Computed values

| Crystal | Space group | experiment | Theory | Enthalpy of formation [eV/atom] |
|---|---|---|---|---|
| ScNi4B2 | C2/c | - | r²SCAN | -0.24 |
| monoclinic LiLa₂AuO₆ | P2₁/c | - | GGA-PBE | -2.08 |
| orthorhombic Cs₂MnV₂O₆Br₂ | Cmm2 | - | r²SCAN | -2.31 |
| tetragonal La₂Au₂Cd | P4/mbm | - | r²SCAN | -0.81 |
| trigonal K₃V₅O₁₄ | P31m | - | r2SCAN+rVV10 | -2.57 |
| rhombohedral LaHf₂Zn₉ | R3̄m | - | r²SCAN | -0.31 |
| orthorhombic Cs₄SnF₆ | Imm2 | - | rVV10 | -2.71 |
| Th2Cd | I4/mcm | - | r2SCAN+rVV10 | -0.07 |
| orthorhombic SrZn₂OS₂ | Pmn2₁ | - | HSE | -1.59 |
| CrMoCl6 | Cm | - | r²SCAN | -1.37 |
| monoclinic KMnF₄ | P2₁/c | - | GGA-PBE | -2.64 |
| Cu2MnSiTe4 | I-42m | - | r²SCAN | -0.23 |
| tetragonal K₂LiCrF₆ | P4/mmm | - | HSE | -3.03 |
| cubic Si₃N₄ | P4̄3m | Si3N4 (P63): formation enthalpy = -828 kJ/mol (powder, 298.15 K, fluorine combustion calorimetry) | r²SCAN | -1.03 |
| monoclinic BaI₈ | C2/m | - | GGA-PBE | -0.59 |
| trigonal Ba₃MgTa₂O₉ | P3̄m1 | - | GGA-PBE | -3.01 |